Simulation summary

crystal, symmetry, system, theory, result, experimental value
PdNi2, #194, 5 GPa, DFT-PBEsol, unit-cell parameter a 4.098 Å; lattice constant c 4.892 Å; ρ_calc 10.45 g/cc; average nearest-neighbor distance 2.393 Å; shortest Pd–X distance (X in the first shell) 2.366 Å; maximum first-shell bond length around palladium 2.663 Å, -
carbon, #69, -, rev-vdW-DF2, unit-cell parameter a 2.467 Å; lattice parameter b 4.269 Å; lattice constant c 6.674 Å; ρ_calc 2.270 g/cc; average nearest-neighbor distance 1.423 Å; shortest C–X distance (X in the first shell) 1.423 Å, "a = 2.456, b = 4.254, c = 6.696 Å (diffraction, on the paper's own axes); C (hexagonal diamond (lonsdaleite, 2H), P63/mmc): density 3.52 g/cm³ (theoretical density from lattice constants)"
Mo6Co7, R-3m, +1.6% biaxial strain in the (0001) plane, DFT-PBEsol, unit-cell parameter a 4.763 Å; lattice constant c 24.89 Å; ρ_calc 10.07 g/cc; average nearest-neighbor distance 2.450 Å; shortest Mo–X distance (X in the first shell) 2.471 Å; maximum first-shell bond length around molybdenum 3.021 Å, "unstrained Mo6Co7 (rhombohedral, R-3m): a = 4.762, c = 25.617 Å (X-ray diffraction)"
ZrNb2, #69, -, DFT-PBE, unit-cell parameter a 3.360 Å; lattice parameter b 4.930 Å; lattice constant c 14.20 Å; ρ_calc 7.821 g/cc; average nearest-neighbor distance 2.808 Å, -